[DFT-PBEsol] LiNbO3-type lithium tantalate: volume = 10.5 Å³ per atom [expt.: volume 10.56 Å³/atom (diffraction)]
[EAM (force field)] Pt2Pd5 [C2/m] (remark: without LO-TO splitting): top optical phonon = 203 cm⁻¹
[DFT (LDA)] C4GeSnTa4 [I-4, #82]: density of states within about 0.2 eV of the Fermi level = 0.581 states/eV per atom
[DFT-r2SCAN] Al4CuIr5 [P4/mmm, #123], ε_biax = -0.5% in the (001) plane: volume = 13.2 Å³ per atom
[PET-MAD-S 1.6+D3(BJ) (machine-learned potential)] tellurium dioxide [C2/c, #15], +4.5% [100]/[010] shear strain: energy relative to the unstrained cell = 1.517 meV/atom, shear stress = 0.730 GPa
[rigid-ion Morse (force field)] BaCa5O6 [C2/m, #12]: bulk modulus = 101 GPa
[PET-OMat-S (machine-learned potential)] LaMnRuSi2 [I-4m2, #119] (remark: without LO-TO splitting): top optical phonon = 357 cm⁻¹
[sX-LDA] As2BiCsMg3Zn [Pmm2, #25]: theoretical smallest direct gap = 0.737 eV
[DFT-PBEsol] CoFe4Nb [F-43m, #216]: elastic constant C44 = 132.7 GPa, largest spin moment on one atom = 1.609 μB, Poisson's ratio (Hill average) = 0.285, longitudinal speed of sound in a polycrystal = 6.467 km/s, transverse speed of sound in a polycrystal = 3.544 km/s, elastic Debye temperature = 517.5 K
[DFT (LDA)] Pd2CuSn [P4/mmm]: density of states within about 0.2 eV of the Fermi level = 0.373 states/eV per atom, mean Fermi velocity = 7.042 10⁵ m/s
[DFT (LDA)] Ge2Ni3Ru3Si2 [Cm, #8], ε_biax = +1% in the (010) plane: density of states within about 0.2 eV of the Fermi level = 0.728 states/eV per atom
[DFT-PBEsol] TaAsTe [P4/nmm]: energy of formation = -0.13 eV per atom
[SOGGA] Nb3Ru5Ti2 [P4/mmm, #123], under 10 GPa pressure: volume = 14.2 Å³ per atom
[PET-MAD-S 1.6 (machine-learned potential)] zirconium monosulfide [P4/nmm, #129], ε_biax = +3% in the (110) plane: volume = 19.6 Å³ per atom [expt.: unstrained ZrS (P4/nmm): volume 19.88 Å³/atom (diffraction)]
[DFT-r2SCAN] Co4Fe8Ge3Pb [P-43m, #215]: density of states within about 0.4 eV of the Fermi level = 0.655 states/eV per atom, spin polarisation near the Fermi level = -41.72 %, shear modulus (Hill average) = 67.03 GPa, Young's modulus (Hill average) = 176.7 GPa, elastic constant C11 = 198.4 GPa, elastic constant C12 = 143.5 GPa
[PET-MAD-S 1.6 (machine-learned potential)] Co3NiSi4Zr4 [Pm, #6], +0.75% [010]/[001] shear strain: energy relative to the unstrained cell = 0.259 meV/atom, shear stress = 0.769 GPa
[DFT-r2SCAN] Cd2MgS6Zn3 [P3m1, #156], 7% unlike-species pairs, P3m1 ordering: energy relative to the P3m1 order with 14% unlike pairs = -0.732 meV/atom
[DFT-r2SCAN] CrF6Li2Na [R-3, #148], fixed NaLi2MoF6 cell: mean distance to the nearest neighbour = 1.969 Å, mean distance from the Cr site to its 6 nearest neighbours = 1.929 Å
[DFT-r2SCAN] FeAu2In [Pmmm]: density of states within about 0.4 eV of the Fermi level = 0.506 states/eV per atom, largest spin moment on one atom = 3.079 μB
[rVV10] C6H6Te6 [P21/c] (remark: doubtful): hole mass (harmonic mean over directions) = 1.260 m_e
[PET-OMat-S (machine-learned potential)] Ag2Al4CoNi [P4mm, #99]: elastic constant C44 = 25.93 GPa, Poisson's ratio (Hill average) = 0.372, longitudinal speed of sound in a polycrystal = 4.921 km/s, transverse speed of sound in a polycrystal = 2.223 km/s, elastic Debye temperature = 307.7 K
[MS-B86bl] HfPd8 [I4/mmm]: energy of formation = -0.46 eV per atom
[DFT-PBEsol] Co7W [Fm-3m, #225], ε_biax = +2% in the (001) plane: volume = 11.0 Å³ per atom
[DFT-HSE06] GePd4 [P4/nbm, #125]: volume = 15.7 Å³ per atom